{"formula": "Ta-Ag compound TaAg5", "sg": "No. 12", "xc": "SOGGA", "mean atomic volume [Å³/atom]": 16.5}
{"formula": "PSeF3", "sg": "Pmn21", "case": "at 8 GPa", "xc": "rev-vdW-DF2", "mean atomic volume [Å³/atom]": 14.3}
{"formula": "Ni-Pd-Au-Sn compound Ni8PdAuSn2", "sg": "No. 2", "case": "at 2.5 GPa", "xc": "PET-OMat-S (machine-learned potential)", "mean atomic volume [Å³/atom]": 13.0}
{"formula": "Ag4S3 (silver sulfide)", "sg": "No. 141", "xc": "PET-OMat-S (machine-learned potential)", "mean atomic volume [Å³/atom]": 25.1}
{"formula": "Ag-Cu-Bi compound AgCu2Bi4", "sg": "No. 166", "xc": "r²SCAN", "mean atomic volume [Å³/atom]": 24.7}
{"formula": "Al8N7As", "sg": "No. 42", "xc": "r²SCAN", "mean atomic volume [Å³/atom]": 11.6}
{"formula": "Mg2Pb2Zn3S7 (magnesium lead zinc sulfide)", "sg": "No. 8", "xc": "r²SCAN", "mean atomic volume [Å³/atom]": 23.7}
{"formula": "NaAlTe2", "sg": "P-3m1", "xc": "PBEsol", "mean atomic volume [Å³/atom]": 26.5}
{"formula": "BiS2", "sg": "C2/m", "xc": "PBEsol", "mean atomic volume [Å³/atom]": 23.2}
{"formula": "Ga4As3Bi", "sg": "No. 215", "xc": "PBEsol", "mean atomic volume [Å³/atom]": 24.8}
{"formula": "InTe", "sg": "Pm-3m", "case": "at 6 GPa", "xc": "PET-OMAD-S (machine-learned potential)", "mean atomic volume [Å³/atom]": 24.5, "lab value": "InTe (Fm-3m) at ambient pressure: volume 29.22 Å³/atom (diffraction)"}
{"formula": "Ti-Ni-Al compound TiNi2Al5", "sg": "No. 8", "xc": "r²SCAN+rVV10", "mean atomic volume [Å³/atom]": 13.9}
{"formula": "FeSi-type PdAl", "xc": "r²SCAN", "mean atomic volume [Å³/atom]": 14.4}
{"formula": "SrLaPt2P2 (strontium lanthanum platinum phosphide)", "sg": "No. 164", "case": "-2% biaxial strain in the (0001) plane", "xc": "MS-PBEl", "mean atomic volume [Å³/atom]": 21.2}
{"formula": "cubic CaSiO3 perovskite", "case": "-0.75% biaxial strain in the (001) plane", "xc": "SevenNet-0 (machine-learned potential)", "mean atomic volume [Å³/atom]": 9.3, "lab value": "unstrained CaSiO3 (P-1): volume 13.26 Å³/atom (diffraction)"}
{"formula": "Zr2VMnGe2 (zirconium vanadium manganese germanide)", "sg": "No. 115", "xc": "PBEsol", "remark": "doubtful", "mean atomic volume [Å³/atom]": 16.2}